| compound | symmetry | system | functional | remark | result | expt. |
|---|---|---|---|---|---|---|
| rock-salt vanadium mononitride | - | at 4 GPa | DFT (LDA) | - | volume 8.2 Å³/atom | VN (Fm-3m) at ambient pressure: volume = 8.82 Å³/atom (293 K, diffraction) |
| Ta2AsP | Imm2 | Imm2 order with 50% unlike pairs | DFT (LDA) | doubtful: it includes the strain energy of another functional's geometry | energy relative to the Imm2 order with 17% unlike pairs -2.928 meV/atom | - |
| lithium tantalate | #62 | at 12 GPa | DD-r2SCANH | doubtful: the step to a band edge, which was taken from another method's bands, may not hold here | theoretical band gap 5.21 eV | LiTaO3 (R3c) at ambient pressure: band gap = 4.7 eV |
| ordered ZnS₀.₂₅Te₀.₇₅ | #156 | - | vdW-DF-cx | - | formation energy -0.41 eV/atom | - |